First-principles data

LDA predicts that Zn4Ta2O9 (space group P-3c1) has a calculated smallest valence-to-conduction band gap at the same k-point of 3.004 eV.
PBEsol0 predicts that NaLiTa2S6 (space group R32) has a calculated smallest valence-to-conduction band gap at the same k-point of 1.066 eV.
GGA-PBEsol predicts that Cu2InScO4 (space group P-3m1) has a calculated smallest valence-to-conduction band gap at the same k-point of 1.063 eV.
Experiment gives unstrained ZrTiO4 (alloy, Pbcn) a band gap of 3.65 eV (diffuse reflectance at room temperature). HSE06 gives ZrTiO4 (space group Cmmm) (-1.5% uniaxial strain along [001]) a calculated smallest valence-to-conduction band gap at the same k-point of 3.819 eV.
AM05 gives In3GaTe2Se2 (space group F222) ((100) biaxial strain, ε = +1.5%) (remark: doubtful: the gap is so narrow that the bands may be crossed or inverted) a calculated smallest valence-to-conduction band gap at the same k-point of 0.104 eV.
HSE06@PBE gives Ag2PbSbI (space group P3m1) (lattice parameters set to Ag2PbAsI values) a calculated smallest valence-to-conduction band gap at the same k-point of 1.194 eV.
GGA-PBE predicts that Ba2TiSnO6 (space group P4/mmm) has a calculated smallest valence-to-conduction band gap at the same k-point of 2.132 eV.
GW (G0W0@PBE) gives Al2InN3 (space group P-3m1) a calculated smallest valence-to-conduction band gap at the same k-point of 3.727 eV.
HSE06@PBE gives GaAlPAs (space group P3m1) (+0.5% biaxial strain in the (0001) plane) a calculated smallest valence-to-conduction band gap at the same k-point of 1.893 eV.
HSE06@PBE predicts that Na5LiS6 (space group Amm2) has a calculated smallest valence-to-conduction band gap at the same k-point of 2.690 eV.
Measurements on unstrained InGaO3 (β-Ga2O3 type, C2/m) find a band gap of 3.3 eV (approximate). HSE06@PBE predicts that hexagonal InGaO3 (space group P63/mmc) ((11-20) biaxial strain, ε = -4.5%) has a calculated smallest valence-to-conduction band gap at the same k-point of 3.920 eV.
LDA gives MgS (space group P63mc) (+2.4% biaxial strain in the (0001) plane) a calculated smallest valence-to-conduction band gap at the same k-point of 3.035 eV.
GFN1-xTB (tight binding) gives wurtzite Si0.5Ge0.5 (space group P63mc) a calculated smallest valence-to-conduction band gap at the same k-point of 1.050 eV.
GGA-PBEsol predicts that NaCuSe (space group P4/nmm) (ε_[110] = +1.2%, uniaxial) (remark: doubtful: the gap is so narrow that the bands may be crossed or inverted) has a calculated smallest valence-to-conduction band gap at the same k-point of 0.016 eV.
GGA-PBE gives NaLiSb2F12 (space group R-3m) ((10-10) in-plane biaxial strain of +1.6%, no out-of-plane cell relaxation) a calculated smallest valence-to-conduction band gap at the same k-point of 4.708 eV.
HSE06 predicts that AlInO3 (space group P63/mmc) (lattice parameters set to ScInO3 values) has a calculated smallest valence-to-conduction band gap at the same k-point of 3.045 eV.
HSE03 predicts that Ge2Bi2Te5 (space group Cm) has a calculated smallest valence-to-conduction band gap at the same k-point of 0.440 eV.
GFN1-xTB (tight binding) gives ordered MoSe1.25S0.75 (space group Cm) (ε = +1% along [010], all other strain components zero) a calculated smallest valence-to-conduction band gap at the same k-point of 1.230 eV.
HSE06@PBE predicts that InGa3Te4 (space group P3m1) has a calculated smallest valence-to-conduction band gap at the same k-point of 0.797 eV.
As measured, AlAs (F-43m) has a smallest direct gap of 3.03 eV (zincblende, 300 K, excitonic gap, high impurity content, photoluminescence). GGA-PBE gives zinc-blende AlAs (space group F-43m) a calculated smallest valence-to-conduction band gap at the same k-point of 1.953 eV.
Measurements on unstrained InGaS3 (P61) find a band gap of 2.73 eV (imaging spectroscopic ellipsometry). GGA-PBEsol gives InGaS3 (space group C2/m) ((001) biaxial strain, ε = +0.5%) a calculated smallest valence-to-conduction band gap at the same k-point of 0.712 eV.
GW (G0W0@PBE) predicts that CaFBr (space group P4/nmm) (lattice parameters set to CaFCl values) has a calculated smallest valence-to-conduction band gap at the same k-point of 7.452 eV.
r²SCAN gives MgHgSeTe (space group P3m1) a calculated smallest valence-to-conduction band gap at the same k-point of 0.287 eV.
GGA-PBE gives ordered Hf0.5Zr0.5O2 (space group Cmmm) (ε_[001] = +3%, uniaxial) a calculated smallest valence-to-conduction band gap at the same k-point of 3.595 eV.
PBE0 predicts that Pb3SSe2 (space group Immm) has a calculated smallest valence-to-conduction band gap at the same k-point of 1.294 eV.
PBE0@PBE gives AgSbBr4 (space group P2/m) (at 1 GPa) a calculated smallest valence-to-conduction band gap at the same k-point of 3.148 eV.
LDA predicts that InGaAl2P4 (space group Pm) (under +2.25% shear between [001] and [100]) has a calculated smallest valence-to-conduction band gap at the same k-point of 1.284 eV.
GW (G0W0@PBE) predicts that antifluorite sodium monoxide (ε_[111] = +1.2%, uniaxial) has a calculated smallest valence-to-conduction band gap at the same k-point of 3.442 eV.
When unstrained CsCl (Pm-3m) is measured, the band gap is 8.1 eV. GW (G0W0@PBE) predicts that beta-caesium chloride ((001) biaxial strain, ε = -2%) has a calculated smallest valence-to-conduction band gap at the same k-point of 7.676 eV.
GGA-PBEsol gives Ga3AlAs3Sb (space group Cm) a calculated smallest valence-to-conduction band gap at the same k-point of 0.332 eV.
GW (G0W0@PBE) predicts that ordered Sn0.5Ge0.5O2 (space group Cmmm) has a calculated smallest valence-to-conduction band gap at the same k-point of 2.662 eV.
HSE06@PBE predicts that InGaAl2O6 (space group R3) has a calculated smallest valence-to-conduction band gap at the same k-point of 5.116 eV.